Computed values

crystal; symmetry; case; lab value; functional; remark; calculated minimum direct band gap [eV]
ordered Zr0.5Ti0.5Se2; P-4m2; -; -; DFT-r2SCAN; -; 0.318
B1 rubidium iodide; -; 1.5 GPa; RbI (rocksalt, Fm-3m) at ambient pressure: band gap 6.1 eV; DFT-r2SCAN; -; 4.694
rock-salt sodium chloride; -; +3% axial strain in the [111] direction; unstrained NaCl (Fm-3m): band gap 9.0 eV (approximate value); DFT-PBEsol; -; 4.914
berndtite (tin disulfide); P-3m1; 1.5 GPa; SnS2 (CdI2 type (C6), P-3m1) at ambient pressure: smallest direct gap 2.88 eV (direct transition, optical absorption); DFT-HSE06; -; 2.285
ordered Hg0.5Zn0.5S; P3m1; -; -; WC; doubtful: the gap is so narrow that the bands may be crossed or inverted; 0.038
ordered GaP0.25As0.75; P3m1; -; GaP0.25As0.75 (alloy, F-43m): band gap 1.72 eV (film, photoluminescence); DFT-PBE; -; 0.423
SiGe5N8; Pm; +1.5% biaxial strain in the (001) plane, other dimensions held; -; HSE06@PBE; -; 3.797
Al3P2As; P3m1; -; -; HSE03; -; 2.953
RbNbO3; Pm; on the lattice of KNbO3; -; DFT-PBEsol; -; 2.568
Ga3PAs2; P3m1; (0001)-plane biaxial strain: +0.75%; -; DFT-r2SCAN; -; 0.963
hexagonal potassium bismuthide; P63/mmc; lattice fixed to that of K3Sb; -; DFT-PBEsol; -; 0.165
ordered Ga0.75Al0.25P; P3m1; -; -; DFT (LDA); -; 1.420